{"compound": "wurtzite copper hydride", "measured": "bulk modulus 72.5 GPa (298 K, DAC XRD compression)", "method": "PBE+D3(BJ)", "bulk modulus [GPa]": 127}
{"compound": "GeSiO4", "space_group": "Cmmm", "system": "+1% biaxial strain in the (100) plane", "method": "PET-MAD-S 1.6+D3(BJ) (machine-learned potential)", "energy relative to the unstrained cell [meV/atom]": 3.702, "mean in-plane stress, positive in tension [GPa]": 6.813}
{"compound": "AlNb3", "space_group": "Fm-3m, No. 225", "measured": "AlNb3 (Pm-3n): bulk modulus 177 GPa (powder)", "method": "PET-MAD-S 1.6 (machine-learned potential)", "bulk modulus [GPa]": 141}
{"compound": "ScAlN2", "space_group": "P3m1, No. 156", "method": "PBEsol", "mean electronic relative permittivity": 5.944, "long-wavelength refractive index (mean over directions)": 2.438, "birefringence (extraordinary less ordinary index)": -0.004}
{"compound": "MgPb4Se3Te2", "space_group": "Cm, No. 8", "method": "HSE06@PBE", "remark": "doubtful: the k-points may have missed a band edge, or a crossing of bands", "calculated band gap [eV]": 1.23}
{"compound": "orthorhombic barium titanate", "system": "(010)-plane biaxial strain: +1.5%", "method": "PBEsol", "energy relative to the unstrained cell [meV/atom]": 5.234, "mean in-plane stress, positive in tension [GPa]": 4.583}
{"compound": "AlGe2TaO6", "space_group": "Fm-3m, No. 225", "system": "at a pressure of 2.5 GPa", "method": "PBEsol", "hole mass (harmonic mean over directions) [m_e]": 0.411}
{"compound": "Hf2NbTi5Si8", "space_group": "Pmm2", "system": "+2.4% biaxial strain in the (010) plane, other dimensions held", "method": "PBEsol", "density of states within about 0.4 eV of the Fermi level [states/eV per atom]": 0.598, "energy relative to the unstrained cell [meV/atom]": 15.11, "mean in-plane stress, positive in tension [GPa]": 6.290}
{"compound": "3C-silicon carbide", "space_group": "F-43m, No. 216", "system": "(001)-plane biaxial strain: -2%", "measured": "unstrained SiC (3C, F-43m): electronic permittivity 6.52 (index squared extrapolated to zero photon energy, refractive index extrapolation); unstrained SiC (cubic, F-43m): refractive index 2.65 (at 589 nm); unstrained SiC (α (4H or 6H)): size of the birefringence 0.043 (single crystal, at 589 nm)", "method": "PBEsol", "lowest optical phonon at the zone centre (negative if imaginary) [cm⁻¹]": 806.2, "mean electronic relative permittivity": 7.017, "long-wavelength refractive index (mean over directions)": 2.649, "birefringence (extraordinary less ordinary index)": 0.026}
{"compound": "Sr2HfTiO6", "space_group": "Pmm2", "system": "+2.4% biaxial strain in the (001) plane", "method": "SevenNet-0 (machine-learned potential)", "energy relative to the unstrained cell [meV/atom]": 14.80, "mean in-plane stress, positive in tension [GPa]": 7.215}
{"compound": "TaNbP2", "space_group": "Imm2, No. 44", "system": "-0.5% uniaxial strain parallel to [010]", "method": "PBEsol", "lowest optical phonon at the zone centre (negative if imaginary) [cm⁻¹]": 162.8}
{"compound": "K2InCoF6", "space_group": "Fm-3m, No. 225", "method": "PET-OMat-S (machine-learned potential)", "shear modulus (Hill average) [GPa]": 22.24, "Young's modulus (Hill average) [GPa]": 58.99, "elastic constant C11 [GPa]": 107.3, "elastic constant C12 [GPa]": 31.17, "elastic constant C44 [GPa]": 15.27, "Poisson's ratio (Hill average)": 0.326}
{"compound": "Zr2TiPtSi4", "space_group": "Pm, No. 6", "system": "(100)-plane biaxial strain: +2%", "method": "PBE", "density of states within about 0.2 eV of the Fermi level [states/eV per atom]": 0.537, "energy relative to the unstrained cell [meV/atom]": 6.566, "mean in-plane stress, positive in tension [GPa]": 2.857}
{"compound": "InGaPSb", "space_group": "Pmm2, No. 25", "method": "PBEsol", "shear modulus (Hill average) [GPa]": 30.06, "Young's modulus (Hill average) [GPa]": 76.80, "Poisson's ratio (Hill average)": 0.278, "Vickers hardness (empirical estimate) [GPa]": 4.539, "longitudinal speed of sound in a polycrystal [km/s]": 4.326, "transverse speed of sound in a polycrystal [km/s]": 2.401}
{"compound": "TiGaCl6", "space_group": "R3, No. 146", "method": "PBE0", "net moment [μB per atom]": 0.12}
{"compound": "CuPt-type InGaP2", "measured": "InGaP2 (partially ordered, R3m): electron mass 0.08 m_e (film, from linear shift of interface free-electron to acceptor line in GaAs/InGaP2 heterostructure, magneto-photoluminescence)", "method": "PBEsol", "mean electron mass [electron masses]": 0.08}
{"compound": "Si3C", "space_group": "P3m1", "system": "+2.4% biaxial strain in the (0001) plane", "method": "r²SCAN", "strain normal to the (0001) plane [%]": -0.659}
{"compound": "GeSi3C3Sn", "space_group": "P3m1, No. 156", "system": "(0001)-plane biaxial strain: -1%", "method": "rev-vdW-DF2", "strain normal to the (0001) plane [%]": 0.306}
{"compound": "BaMnSb2", "space_group": "I4/mmm", "measured": "ordered moment 3.95 μB (for Mn, at 4 K, by neutron diffraction, on a single crystal)", "method": "RPBE", "remark": "not the ground state", "spin polarisation near the Fermi level [%]": -4.37, "largest spin moment on one atom [μB]": 3.502}
{"compound": "MnFeCo2", "space_group": "Imm2, No. 44", "method": "PBEsol", "longest distance from Fe to its first shell of neighbours [Å]": 2.844}
{"compound": "Sc3YB2N6", "space_group": "Cm, No. 8", "method": "LDA", "calculated smallest direct gap [eV]": 2.234}
{"compound": "KLaZr2O6", "space_group": "I-42m, No. 121", "system": "(100)-plane biaxial strain: +4.5%", "method": "PBEsol", "volume [Å³ per atom]": 14.3}
{"compound": "Ge2SiC", "space_group": "P-4m2, No. 115", "system": "(100)-plane biaxial strain: +2%", "method": "GFN1-xTB (tight binding)", "volume [Å³ per atom]": 18.4}
{"compound": "Mg2Au3Zn", "space_group": "R-3m, No. 166", "method": "PBE", "volume [Å³ per atom]": 18.6}